V5S4 (I4/m); r²SCAN-L; DOS near E_F (about ±0.4 eV) 0.642 states/eV per atom
YNi₃Zn₂ (#65), Ti incorporated on the Y sublattice, 1 in every 6 substituted; HSE12s; DOS near E_F (about ±0.4 eV) 0.451 states/eV per atom
Fr2Zn2Te3 (C2/m), (010) surface, 6.7 Å film; HSE06 (remark: doubtful: the cell's symmetry or starting geometry may have kept it from a lower structure); calculated smallest direct gap 2.174 eV
KRhS₂ (#12); PET-OMat-S (machine-learned potential); G_VRH 36.11 GPa; VRH Young's modulus 91.53 GPa; Poisson's ratio (Hill) 0.268; longitudinal acoustic velocity (polycrystalline average) 5.236 km s⁻¹; polycrystalline shear wave velocity 2.950 km s⁻¹; Debye characteristic temperature from elastic data 356.3 K
Sc5HfN4, (100) film, about 13 Å thick (on the ordered crystal's own axes), with In for the outermost Sc; PBEsol; average distance from each atom to its closest neighbor 2.188 Å; vertical distance between the top and bottom atoms 13.34 Å; distance from a substituent to the closest unsubstituted atom of the slab 2.271 Å
MnSe (manganese selenide) (#119), Cu incorporated on the Mn sublattice, 1 in every 16 substituted; HSE06; calculated max. energy gap near E_F 2.177 eV; calculated energy gap between occupied and unoccupied states 0.666 eV; net spin magnetization integrated over the cell 4 Bohr magnetons; max. atomic spin moment m_s 4.492 Bohr magnetons [observed: undoped MnSe (NaCl type, Fm-3m): band gap 2.5 eV]
FrKI₂ (#166), (101̄0) slab, 12.0 Å thick; HSE06; calculated smallest direct gap 3.263 eV
MgHfSn₂ (#166), (112̄0) slab, 8.3 Å thick; MACE-MPA-0 (machine-learned potential); specific surface energy 0.79 J/m²
Ta₂NbAl₉ (#139), Si incorporated on the Al sublattice (site 4 of 4), 1 in every 36 substituted; r2SCAN; DOS near E_F (about ±0.4 eV) 0.160 states/eV per atom
Nb₂WMo₆ (#12), (100) slab, 6.1 Å thick; PBEsol; calculated band gap 0.00 eV
Rb4KF5 (I4/m), (001) surface, 11.1 Å film; HSE06; ionization potential (IP) 7.14 eV
TaNi2Al5 (I4/mmm), (100) surface, 9.8 Å film; HSE06; DOS near E_F (about ±0.2 eV) 0.246 states/eV per atom
LaYSeS (#160), (112̄0) slab, 12.1 Å thick; HSE06; DOS near E_F (about ±0.2 eV) 0.346 states/eV per atom
PbI2 (P3m1), sheet, 1 layer; MGGAC; calculated band gap 3.42 eV [observed: PbI2 (R-3m): band gap 2.98 eV (film, 1 layer, scanning tunnelling spectroscopy)]
CrFe₂Pd₈ (#12), (001) slab, 11.6 Å thick; HSE06 (remark: not the ground state; doubtful: it includes the strain energy of another functional's geometry); specific surface energy 1.62 J/m²
Ta₂AlC MAX phase, Li incorporated on the Ta sublattice, 1 in every 16 substituted; r²SCAN+rVV10 (remark: doubtful); substitution energy 1.61 eV
Cd₃Zn₄O₇ (#8), neutral vacancy on the Zn sublattice (site 3 of 4), 28 atoms/cell; r2SCAN; net spin magnetization integrated over the cell 1.988 Bohr magnetons; max. atomic spin moment m_s 0.433 Bohr magnetons
rock-salt scandium nitride, neutral vacancy on the N sublattice, 32-atom supercell, Sc-rich conditions; MACE-MPA-0 (machine-learned potential); ΔE_f -0.62 eV
Au₃In₃Sn₂ (#25); PET-MAD-S 1.6 (machine-learned potential); heat of formation 0.03 eV atom⁻¹
Re₂SeTe₃ (#2); r²SCAN+rVV10; average electron effective mass 1.19 mₑ
Mg₂YAg (#63); optB88-vdW; DOS near E_F (about ±0.4 eV) 0.619 states/eV per atom
Pd3Au2AgSn6 (C2/m), (100) surface, 13.2 Å film; HSE06 (remark: doubtful: it includes the strain energy of another functional's geometry); specific surface energy 0.90 J/m²
Sc2Rh5ZnB2 (P4/mbm), Se substituting for B, 1 in 8; r2SCAN; cell length a 9.251 Å; cell length c 3.139 Å; ⟨d_NN⟩ (dopant site, 6-fold coordination) 2.370 Å; volume change per atom 2.744 %
Cu₂Al₂S₃Se (#5), Co incorporated on the Cu sublattice, 1 in every 8 substituted; PBEsol; net spin magnetization integrated over the cell 2 Bohr magnetons; max. atomic spin moment m_s 1.596 Bohr magnetons